DFT results

formula  space group  system  theory  remark  result  measured
bismuth oxyselenide (Bi2O2Se)  I4/mmm  +3.6% [100]/[001] shear strain  HSE06  -  calculated minimum vertical band gap 2.116 eV  -
calcium bismuth zirconium oxide (CaBi2ZrO6)  R3  under 4.5 GPa pressure  r2SCAN+D3(BJ)  -  calculated minimum vertical band gap 3.647 eV  -
Bi2OS2  Ibam  -  HISS+SOC  doubtful: the k-points may have missed a band edge, or a crossing of bands  calculated minimum vertical band gap 2.101 eV  Bi2OS2 (P4/nmm): optical gap = 0.99 eV (from a Tauc plot that assumes a direct transition, at an unstated temperature, by diffuse reflectance, on a powder)
AgCuHgSnTe4  I-4  under 8 GPa pressure  HSE06  -  calculated minimum vertical band gap 0.555 eV  -
calcium lead tin telluride (CaPb2SnTe4)  P2/m  uniaxial strain ∥ [001]: +2.4%, transverse dimensions constant  DD-r2SCANH  -  calculated minimum vertical band gap 0.970 eV  -
Ca5SSe4  Immm  -  HSE06  -  calculated minimum vertical band gap 3.308 eV; hole eff. mass (directional harmonic avg.) 0.424 m_0  -
Na2ZnO2  I4/mmm  -  LDA  -  calculated minimum vertical band gap 1.795 eV  -
ordered Mg0.25Zn0.75S  P-43m  in the Zn3CdS4 lattice  DD-RSH-CAM  -  calculated minimum vertical band gap 4.165 eV  Mg0.25Zn0.75S (alloy, P63mc): band gap = 3.95 eV (film, 300 K, optical transmission)